Computed values

| formula | symmetry | system | method | remark | result | experiment |
|---|---|---|---|---|---|---|
| CO2 | P42/mnm | - | rVV10 | without LO-TO splitting | highest phonon wavenumber at q = 0 (without LO–TO splitting) 2274 cm-1 | CO2 (alpha-CO2 (cubic), Pa-3): highest zone-centre phonon 2344 cm⁻¹ (film, 65 K, infrared transmission spectroscopy) |
| Ni4SnSb | P4mm | - | DFT-LDA | - | density of states within about 0.2 eV of the Fermi energy 0.661 states/eV per atom | - |
| Ta3W3Ti2 | Immm | under an applied pressure of 16 GPa | HSE12 | - | calculated energy gap 0.00 eV | - |
| Na2Cu2CaBi2 | R-3m | - | DFT (r2SCAN) | - | elastic constant C33 44.00 GPa; elastic constant C44 19.33 GPa; Poisson's ratio (Hill) 0.225; polycrystalline P-wave velocity 3.385 km s⁻¹; transverse sound velocity v_t of the polycrystalline aggregate 2.017 km s⁻¹; Debye temperature Θ_D from the average sound velocity 228.1 K | - |
| Mg2Ir3Ga | R-3m | - | MS-PBEl | - | density of states within about 0.2 eV of the Fermi energy 0.964 states/eV per atom | - |
| VIrCoSn | F-43m | at the lattice parameters of MnIrCoSn | DFT (PBEsol) | - | calculated energy gap 0.00 eV | - |
| ZnGa2SeTe3 | P1 | P1 atomic arrangement with 50% mixed pairs | DFT (r2SCAN) | - | cell volume per atom 29.1 Å³ per atom | - |
| Pd3NiCu2 | P4/mmm | - | DFT (PBEsol) | - | net magnetic moment μ 0.22 μB/atom | - |
| InAl3SbAs3 | P3m1 | - | hybrid DFT (HSE06) | - | calculated direct band gap 1.180 eV | - |
| RbN3 | R-3m | - | DFT-LDA | without LO-TO splitting | highest phonon wavenumber at q = 0 (without LO–TO splitting) 2180 cm-1 | RbN3 (I4/mcm): highest zone-centre phonon 2008 cm⁻¹ (infrared) |
| TiMo3 | R-3m | -3% biaxial strain in the (11-20) plane | DFT (r2SCAN) | - | calculated energy gap 0.00 eV | - |
| Ga2BPAs2 | Imm2 | +3% biaxial strain in the (001) plane, other dimensions held | hybrid DFT (HSE06) | - | m_e* 0.29 m_e | - |
| Au2InBi2 | P21/m | - | DFT (PBEsol) | - | cell volume per atom 25.7 Å³ per atom | - |
| Cs2NaFeBr6 | Fm-3m | - | M06-SX | not the ground state | net magnetic moment μ 0.50 μB/atom | - |
| La4SnTeSe2 | I4/mmm | - | DFT (PBEsol) | - | cell length a 6.241 Å; c-axis lattice parameter 12.53 Å; density ρ 6.534 g/cm3; ⟨d_NN⟩ 3.118 Å | - |
| SrMnSb2 | P4/nmm | - | DFT-LDA | - | cell volume per atom 25.1 Å³ per atom | - |
| OsO4 | I-42m | under an applied pressure of 1 GPa | HSE06+D3 | - | volumetric strain -9.320 % | - |
| FeCo5Al4 | P4/mmm | under an applied pressure of 20 GPa | PBEsol+DMFT | - | highest long-lived on-site d-electron moment in the paramagnetic (PM) phase 2.380 μ_B; largest instantaneous d-shell magnetic moment 2.649 μ_B | - |
| KHBr2 | I4/mcm | [001], [100] shear strain component = +1.5% | BEEF-vdW | - | direction-averaged hole mass m_h (harmonic mean) 1.270 m_e; total energy per atom referenced to zero strain 0.095 meV per atom; shearing stress (τ) 0.068 GPa | - |
| Zn2PtO4 | Cmmm | - | SevenNet-0 (machine-learned potential) | - | cell volume per atom 11.9 Å³ per atom | - |
| Li2Ta2SeTe3 | P3m1 | at 4 GPa | DFT (PBEsol) | - | Hill-averaged shear modulus G_H 49.67 GPa; E_VRH 123.6 GPa; elastic constant C11 156.2 GPa; elastic constant C12 42.40 GPa; elastic constant C13 54.48 GPa | - |
| Co3PtSe4S4 | C2/m | at the lattice parameters of Co3NiSe4S4 | PBEsol+DMFT | - | highest long-lived on-site d-electron moment in the paramagnetic (PM) phase 0.106 μ_B; largest instantaneous d-shell magnetic moment 1.340 μ_B; m*/m_band 1.119 | - |
| PbAl2ZrO6 | Amm2 | - | TASK | - | m_e* 2.43 m_e | - |
| HfPo | F-43m | - | OFR2 | - | cell volume per atom 35.4 Å³ per atom | HfPo (P63/mmc): volume 23.95 Å³/atom (diffraction) |